DFT results

Formula; Symmetry; System; experiment; Theory; Volume [Å³/atom]
TiSe2; C2/m; -; TiSe2 (P-3m1): volume 21.60 Å³/atom (diffraction); HSE06; 25.3
chalcopyrite ZnSnSb₂; -; -1.5% uniaxial deformation along [100]; -; HISS; 30.9
2H-CuAlO₂; -; +1.6% uniaxial deformation along [11-20]; unstrained CuAlO2 (P63/mmc): volume 9.99 Å³/atom (diffraction); PET-OMat-S (machine-learned potential); 10.3
MgPtNiIn; F-43m; at 8 GPa; -; PET-OMat-S (machine-learned potential); 15.2
WRu2Zn; P4/mmm; -; -; r2SCAN-L; 14.4
W2Re2S7Te; Pm; -; -; rVV10; 19.4
Ti3VC2P2; P-6m2; P-6m2 order with 15% unlike pairs; -; PBEsol; 11.8
C₄H₁₀NO₅Re; Pca2₁; -; volume 9.40 Å³/atom (100 K, diffraction); MACE-MPA-0+D3(BJ) (machine-learned potential); 9.8
mercury cadmium telluride HgCd₆Te₇; I-4m2; -; -; r2SCAN; 35.4
platinum sulfide PtS; P4₂/m; biaxial ε∥ = -2%, (100) plane; unstrained PtS (P42/mmc): volume 18.36 Å³/atom (diffraction); r2SCAN; 16.9
intermetallic Ni₂AuZn; P4/mmm; 2.5 GPa; -; PBEsol; 12.5
intermetallic Sr₂CdAg₄Ga₃; P-4m2; -; -; PBEsol; 21.9
AlB2-type ZrB₂; -; +2% uniaxial deformation along [0001]; unstrained ZrB2 (P6/mmm): volume 10.18 Å³/atom (diffraction); SevenNet-l3i5 (machine-learned potential); 10.5
intermetallic Co₅Ni; Cmmm; -0.8% uniaxial deformation along [100]; -; HSEsol; 10.9
B-Ta₂O₅; C2/c; -; Ta2O5 (Pmmm): volume 12.73 Å³/atom (diffraction); CHGNet 0.3.0 (machine-learned potential); 12.5
Ca4Zr4O11; Amm2; -; -; PBEsol; 13.8